In2Ga6TeSe7 in P3m1, +3.6% shear strain between [1-100] and [0001]; HSE06@PBE; computed smallest direct gap: 0.996 eV
IrRhCo2 in P3m1; PBEsol; mean Fermi velocity: 3.520 10⁵ m/s; spin polarisation near the Fermi level: 2.03 %; largest spin moment on one atom: 1.686 μB; Drude plasma energy (mean over directions): 6.113 eV; Drude plasma energy (in the basal plane): 6.496 eV; Drude plasma energy (along c): 5.266 eV
AsP, nanosheet; PBEsol; ionization potential: 4.52 eV
ordered HgSe0.75S0.25 in P-43m; r²SCAN+D4 (remark: without LO-TO splitting); top optical phonon: 236 cm⁻¹
AuSbSSe in R3m, at 1 GPa; PBE+D3; hole mass (harmonic mean over directions): 0.507 m_e
ordered IrNi3Ge0.5Si1.5 in Pm; SevenNet-l3i5 (machine-learned potential); energy of formation: -0.50 eV per atom
ordered Si0.5Ge0.25Sn0.25 in P3m1, -1% equibiaxial strain in (0001); PBE; strain normal to the (0001) plane: 0.343 %
InBGaAl2P5 in R3m; r²SCAN; computed band gap: 0.42 eV
SiO2 in I-4; rigid-ion Morse (force field) (remark: doubtful); volume: 16.0 Å³ per atom [measured: SiO2 (P3221): volume = 13.03 Å³/atom (diffraction)]
K4CuAgP2 in C2/m, +1% equibiaxial strain in (100); PBEsol; lattice constant a: 7.437 Å; lattice constant b: 9.854 Å; lattice constant c: 5.823 Å; density: 3.034 g/cm³; mean distance to the nearest neighbour: 2.809 Å; shortest distance from K to its first shell of neighbours: 3.338 Å
ordered In0.5Ga0.5P0.5Sb0.5 in P3m1, -1% equibiaxial strain in (0001); PBE; lowest optical phonon at the zone centre (negative if imaginary): 38.07 cm⁻¹
LaLuSi2O7 in C2; HSE06@PBE; computed band gap: 6.70 eV
defect chalcopyrite ZnGa2S4, -0.5% uniaxial deformation along [100]; GLLB-SC; computed smallest direct gap: 3.979 eV
Ge3Hf3N8 in C2; r²SCAN+rVV10; mean electron mass: 0.61 electron masses
antifluorite Be2C, -1.5% uniaxial deformation along [111]; HSE06@PBE; computed smallest direct gap: 4.961 eV
α-Sn in Fd-3m; SCAN (remark: doubtful); density of states within about 0.2 eV of the Fermi level: 0.070 states/eV per atom